Benchmark for C2H8N2O7V2Zn2 (P21)

Volume. Calculations give 9.75 Å³/atom with r²SCAN+U+rVV10. Measurements give 10.08 Å³/atom (296 K, diffraction).